{"compound": "F3HgTl", "space_group": "Pnma, No. 62", "system": "treated as non-magnetic", "method": "r²SCAN+rVV10", "calculated E_gap [eV]": 1.69}
{"compound": "BiF6Na2", "space_group": "P42/mnm, No. 136", "method": "r²SCAN", "E_form [eV per atom]": -2.58}
{"compound": "Cu2SiTe3", "space_group": "C2221, No. 20", "method": "r²SCAN", "E_form [eV per atom]": -0.11}
{"compound": "ThFeAl", "space_group": "P-62m", "method": "r²SCAN", "net magnetization [Bohr magnetons per atom]": 0.00}
{"compound": "delta-AlHO2", "space_group": "Pmn21, No. 31", "method": "r²SCAN+D4", "net magnetization [Bohr magnetons per atom]": 0.00}
{"compound": "SiO2", "space_group": "Cmc21", "method": "r²SCAN", "volume [Å3/atom]": 17.1, "experiment": "volume = 16.90 Å³/atom (150 K, diffraction)"}
{"compound": "NbB2", "space_group": "R-3m", "method": "r²SCAN", "net magnetization [Bohr magnetons per atom]": 0.00}
{"compound": "LaO4RuSr", "space_group": "I4mm, No. 107", "method": "r²SCAN", "volume [Å3/atom]": 13.8}
{"compound": "GeTeZr", "space_group": "P4/nmm, No. 129", "method": "r²SCAN+rVV10", "E_form [eV per atom]": -0.92}
{"compound": "FeLa2N3", "space_group": "Immm, No. 71", "method": "r²SCAN", "volume [Å3/atom]": 14.9}
{"compound": "Na3S4Ta", "space_group": "I-43m, No. 217", "method": "PBE", "E_form [eV per atom]": -1.13}
{"compound": "CsORb", "space_group": "C2/m, No. 12", "method": "vdW-DF-cx", "net magnetization [Bohr magnetons per atom]": 0.00}
{"compound": "As5BiSi4", "space_group": "Cm, No. 8", "method": "r²SCAN+rVV10", "density ρ [g/cm^3]": 4.79, "formation energy with respect to competing phases [meV/atom]": 37, "cohesive energy (E_coh) [eV per atom]": 3.77}
{"compound": "AlO3Sb", "space_group": "R3m, No. 160", "method": "r²SCAN+rVV10", "bulk modulus B [GPa]": 121}
{"compound": "B2 DyMg", "method": "PBE", "density ρ [g/cm^3]": 5.71, "formation energy with respect to competing phases [meV/atom]": -13, "density of states at the Fermi level [per eV per atom]": 1.39}
{"compound": "CaCl6Cs2Yb", "space_group": "Fm-3m, No. 225", "method": "r²SCAN+rVV10", "net magnetization [Bohr magnetons per atom]": 0.00}
{"compound": "BaMnNO", "space_group": "P31, No. 144", "method": "r²SCAN+rVV10", "net magnetization [Bohr magnetons per atom]": 0.00}
{"compound": "CrF6FeNa", "space_group": "P1, No. 1", "method": "PBE", "volume [Å3/atom]": 13.2}
{"compound": "HLaTe", "space_group": "P-6m2, No. 187", "method": "r²SCAN", "net magnetization [Bohr magnetons per atom]": 0.00}
{"compound": "Hf3Al3C5", "space_group": "P63/mmc", "method": "r²SCAN", "net magnetization [Bohr magnetons per atom]": 0.00}
{"compound": "LiH2PO4·H2O", "space_group": "C2", "method": "r²SCAN+D4", "E_form [eV per atom]": -1.68}
{"compound": "Th(PO4)F", "space_group": "Pnma", "method": "r²SCAN", "volume [Å3/atom]": 14.5}
{"compound": "B2ErRh3", "space_group": "P6/mmm, No. 191", "method": "PBE", "shear elastic modulus [GPa]": 109.2, "elastic modulus [GPa]": 280}
{"compound": "F4FeNa4O", "space_group": "P-1, No. 2", "method": "r²SCAN+U", "maximum magnetic moment on an individual atom [μB]": 3.32, "magnetisation μ_0M [T]": 0.00, "energetic preference for ferromagnetism over the lowest-lying alternative ordering [meV per magnetic atom]": -31}
{"compound": "Fe11Co3Pt2", "space_group": "Pm-3m", "method": "r²SCAN", "volume [Å3/atom]": 12.3}
{"compound": "BBa2NO6", "space_group": "Pmmn, No. 59", "system": "compare: mixture", "method": "RPBE against the same mixture", "RPBE reaction energy for formation from the competing phases [meV/atom]": 100}
{"compound": "Ca2ZrCu4", "space_group": "R-3m", "method": "r²SCAN", "volume [Å3/atom]": 22.1}
{"compound": "AlHfLu2Re5", "space_group": "C2/m, No. 12", "method": "r²SCAN", "net magnetization [Bohr magnetons per atom]": 0.00}
{"compound": "BH6LiMg", "space_group": "C2, No. 5", "method": "r²SCAN", "net magnetization [Bohr magnetons per atom]": 0.00}
{"compound": "CoNiO2", "space_group": "R-3m, No. 166", "method": "r²SCAN", "volume [Å3/atom]": 9.2}
{"compound": "InSe2Sn", "space_group": "R3m, No. 160", "method": "vdW-DF-cx", "calculated E_gap [eV]": 0.00}
{"compound": "La2CTe", "space_group": "R-3m", "method": "r²SCAN+rVV10", "volume [Å3/atom]": 26.9}